Calculated properties

formula, space group, functional, volume [Å³ per atom], observed
BiSI, "Pnma, #62", HSE06+D3, 28.6, volume = 29.62 Å³/atom (diffraction)